Measurements on unstrained AlAs (F-43m) find a volume of 22.67 Å³/atom (diffraction). With GGA-PBEsol, we obtain for wurtzite AlAs (+2% axial strain in the [0001] direction) a mean atomic volume of 23.2 Å^3/atom.
Calculations on RaPtCl6 (R-3m) (+1.5% biaxial strain in the (0001) plane) with r²SCAN yield a mean atomic volume of 27.3 Å^3/atom.
With optB88-vdW, we obtain for C6FI2N3O6 (C2) (at 0.5 GPa) a calculated lowest direct bandgap of 1.728 eV.
Calculations on BaPb3S4 (Cmmm) with GGA-PBEsol yield a θ_D from the mean sound velocity of 226.7 K.
With v2-sregTM, we obtain for MgLuPd4In2 (R-3m) (-0.75% uniaxial strain along [0001]) a density of states N(E) averaged over approximately E_F ± 0.2 eV of 0.366 states/eV per atom.
Calculations on Ir2Co5 (R-3m) (+1.5% isotropic strain within the (0001) plane) with GGA-PBEsol yield a calculated energy gap of 0.00 eV.
Calculations on PdFeO2 (R-3m) (cell parameters taken from PdCoO2) with AM05 yield a net magnetization of 0.27 μB per atom.
With GGA-PBEsol, we obtain for Pb2CdS3 (I4/mmm) (+0.5% isotropic strain within the (110) plane) a strain energy of 0.425 meV atom⁻¹ and a mean in-plane normal stress in the tension-positive convention of 0.698 GPa.
Calculations on Sb2SO6 (Ccce) with LDA (remark: doubtful: it includes the strain energy of another functional's geometry) yield an E_form of -1.50 eV per atom.
With r2SCAN+D3(BJ)-ATM, we obtain for C28H16N2 (C2/c) (shear strain of +2.4% between the [010] and [001] directions) (remark: doubtful) a direction-averaged hole mass m_h (harmonic mean) of 5.168 m0.
With r²SCAN, we obtain for BaPdGa6 (P4/mmm) a calculated energy gap of 0.00 eV.
With PET-OMat-S (machine-learned potential), we obtain for SnGeSi2N4 (I-4) an E_form of -0.27 eV per atom.
Calculations on BaSrSc4O8 (P-31m) with r²SCAN yield an effective mass of electrons of 0.47 m0.
With rVV10, we obtain for CO2 (P4_2/mnm) (under 1.5 GPa pressure) a calculated lowest direct bandgap of 6.896 eV.
Calculations on Rb2ZnSnTe4 (I-42m) with PET-OMAD-S+D3(BJ) (machine-learned potential) (remark: without LO-TO splitting) yield an ω_max(Γ) of 203 cm⁻¹.
Calculations on C22H14N2O2S (C2/c) with HSE06+D3(BJ) yield a calculated lowest direct bandgap of 2.475 eV.